Calculated properties

C12H4Cl4S4 (P21/c, #14) by r²SCAN+rVV10 -> E_f 0.04 eV atom⁻¹
rubidium tetrachloroaurate (RbAuCl4) (C2/c, #15) by r²SCAN+rVV10 -> E_f -1.18 eV atom⁻¹ [experiment: formation enthalpy -614 kJ/mol, or -1.06 eV/atom (isoperibol solution calorimetry)]
SnSc4O (C2/c, #15) by r2SCAN meta-GGA -> E_f -1.30 eV atom⁻¹
BaPd4Bi12 (Im-3) by r²SCAN+rVV10 -> E_f -0.29 eV atom⁻¹
AcScGa2O6 (R-3) by r2SCAN meta-GGA -> E_f -2.87 eV atom⁻¹
Cs (Im-3m) by r2SCAN meta-GGA -> E_f 0.00 eV atom⁻¹
Co2ZrY2 (Immm, #71) by r2SCAN meta-GGA -> E_f -0.07 eV atom⁻¹
Sn2Pd4Ba (I4/mcm, #140) by r2SCAN meta-GGA -> E_f -0.66 eV atom⁻¹